Q: What does r2SCAN+D4 give for ZnSe2O5 (Pbcn)?
A: The theoretical widest DOS gap near the Fermi level E_F is 3.522 eV and the theoretical electronic gap between occupied and empty levels is 3.522 eV.

Task: estimate the DFT (PBE) result for Na substituting for Mg (site 2 of 2) in MgZnO2 (Pmmn) (25% Na).
Answer: theoretical widest DOS gap near the Fermi level E_F 1.931 eV and theoretical electronic gap between occupied and empty levels 0.000 eV
When MgZnO2 (alloy, P63mc) is measured, the band gap is 4.5 eV (film).

Task: estimate the DFT (PBEsol) result for calcite-type GaBO3.
Answer: theoretical widest DOS gap near the Fermi level E_F 4.162 eV and theoretical electronic gap between occupied and empty levels 4.162 eV

Task: estimate the HSE06+D3(BJ) result for a Zn_Al center in cubic AlN (F-43m, #216) (12.5% Zn substitution).
Answer: theoretical widest DOS gap near the Fermi level E_F 3.642 eV, theoretical electronic gap between occupied and empty levels 0.000 eV, total magnetic moment per cell 1 μB and highest spin magnetic moment among all atomic sites 0.182 μB
When undoped AlN (zinc blende, F-43m) is measured, the band gap is 5.34 eV (indirect).

Q: What does DFT (PBEsol) give for a neutral H interstitial in lonsdaleite (C) (P63/mmc) (72-atom cell) (remark: doubtful)?
A: The theoretical widest DOS gap near the Fermi level E_F is 1.705 eV.
Experiment gives undoped C (diamond, Fd-3m) a band gap of 5.5 eV.

Q: What does HSE06@PBE give for 2H-SiC (at a (0001) biaxial strain of -0.75%)?
A: The theoretical widest DOS gap near the Fermi level E_F is 3.090 eV and the theoretical electronic gap between occupied and empty levels is 3.090 eV.
In the lab, unstrained SiC (2H, P63mc) shows a band gap of 3.33 eV (indirect, exciton gap).

Q: What does HSE06 hybrid DFT give for SrB4S7 (Pmn21)?
A: The theoretical widest DOS gap near the Fermi level E_F is 3.744 eV and the theoretical electronic gap between occupied and empty levels is 3.744 eV.

Task: estimate the r2SCAN+D3(BJ) result for a neutral Si vacancy in SiO2 (Fddd) (36-atom cell).
Answer: theoretical widest DOS gap near the Fermi level E_F 3.984 eV and theoretical electronic gap between occupied and empty levels 0.711 eV
In experiments on undoped SiO2 (hexagonal, P3121), the band gap is 8.9 eV (direct).

Q: What does DFT (PBE) give for a neutral N interstitial in Sc4InN5 (Immm) (30-atom cell)?
A: The theoretical widest DOS gap near the Fermi level E_F is 0.308 eV and the theoretical electronic gap between occupied and empty levels is 0.000 eV.

Q: What does HSE06 hybrid DFT give for Ga4Te2SeS (P3m1)?
A: The theoretical widest DOS gap near the Fermi level E_F is 1.096 eV and the theoretical electronic gap between occupied and empty levels is 1.096 eV.

Task: estimate the HSE06@PBE result for a Ga_Al center (site 4 of 4) in monoclinic Al4As3Sb (Cm, #8) (+1.2% biaxial strain in the (10-10) plane (indexed on the ordered cell), 1 in 16).
Answer: theoretical widest DOS gap near the Fermi level E_F 0.931 eV and theoretical electronic gap between occupied and empty levels 0.931 eV

Task: estimate the SCAN result for a neutral Se vacancy (3-fold site) in a sheet of Sb4SSe2Te3 (20-atom cell).
Answer: theoretical widest DOS gap near the Fermi level E_F 0.286 eV and theoretical electronic gap between occupied and empty levels 0.196 eV